DFT results

| Compound | Symmetry | System | observed | Theory | Volume [Å³ per atom] |
|---|---|---|---|---|---|
| Pd5Si2 | C2/c, No. 15 | under 8 GPa pressure | - | DFT (r2SCAN) | 14.1 |
| anatase (TiO2) | - | - | volume = 11.37 Å³/atom (298 K, diffraction) | DFT (PBEsol) | 11.3 |
| Zr12In2BiPb | Fm-3 | - | - | DFT (r2SCAN) | 22.8 |
| W2Co3PtNi2 | Pmm2, No. 25 | - | - | PET-OMat-S (machine-learned potential) | 12.5 |
| MoIr3 | P6_3/mmc, No. 194 | -1% (0001) biaxial strain | unstrained MoIr3 (P63/mmc): volume = 14.29 Å³/atom (diffraction) | MACE-MPA-0 (machine-learned potential) | 14.3 |
| CaH2 | P4_2/mnm, No. 136 | - | CaH2 (Pnma): volume = 12.23 Å³/atom (293 K, diffraction) | DFT (PBEsol) | 15.2 |
| ScB12 | Fm-3m, No. 225 | under 4.5 GPa pressure | ScB12 (Fm-3m) at ambient pressure: volume = 7.80 Å³/atom (diffraction) | WC | 7.5 |
| Ga2Al4P3As3 | P3m1, No. 156 | - | - | DFT (r2SCAN) | 21.6 |
| CoCu2 | P-3m1, No. 164 | +1.5% (0001) biaxial strain | - | DFT (PBEsol) | 11.2 |
| PtTaNbTe6 | Cm, No. 8 | - | - | r2SCAN+rVV10 | 27.4 |
| HgS | R3m, No. 160 | - | HgS (F-43m): volume = 25.05 Å³/atom (diffraction) | DFT-LDA | 24.9 |
| MoP | P-6m2, No. 187 | - | volume = 14.35 Å³/atom (diffraction) | PET-MAD-S 1.6 (machine-learned potential) | 14.4 |
| CdO | Fm-3m, No. 225 | +0.75% uniaxial deformation along [001] | unstrained CdO (Fm-3m): volume = 12.95 Å³/atom (diffraction) | DFT (PBEsol) | 13.1 |
| Hf3Co2Cu2 | I4/mmm | at 3 GPa | - | SevenNet-l3i5 (machine-learned potential) | 15.5 |
| MnGa2Al6 | P-62c, No. 190 | - | - | BEEF-vdW | 15.7 |
| La3Ag3Si2Ge | P-62m, No. 189 | - | - | DFT (PBEsol) | 22.1 |
| Sr2LuSbO6 | C2/m, No. 12 | - | - | DFT (r2SCAN) | 13.8 |
| Y2TaNbSn2 | P-4m2, No. 115 | - | - | HISS | 23.7 |
| PbGe3Te4 | Pm-3m, No. 221 | - | - | TM | 28.0 |
| AuAg | P2_1/m, No. 11 | - | - | MACE-MPA-0 (machine-learned potential) | 18.0 |
| MgHf3N4 | I4/mmm, No. 139 | +0.75% uniaxial deformation along [001] | - | DFT (PBEsol) | 11.1 |
| 15R-SiC | - | +0.8% uniaxial deformation along [1-100] | unstrained SiC (P3m1): volume = 10.34 Å³/atom (diffraction) | PET-OMAD-S (machine-learned potential) | 10.4 |
| BaZrTiO5 | C2/c | - | - | DFT (PBEsol) | 15.3 |
| C8H12Cl4N4O2V2 | P-1, No. 2 | under 1 GPa pressure | C8H12Cl4N4O2V2 (P-1) at ambient pressure: volume = 13.76 Å³/atom (120 K, diffraction) | HSE06+D3 | 12.3 |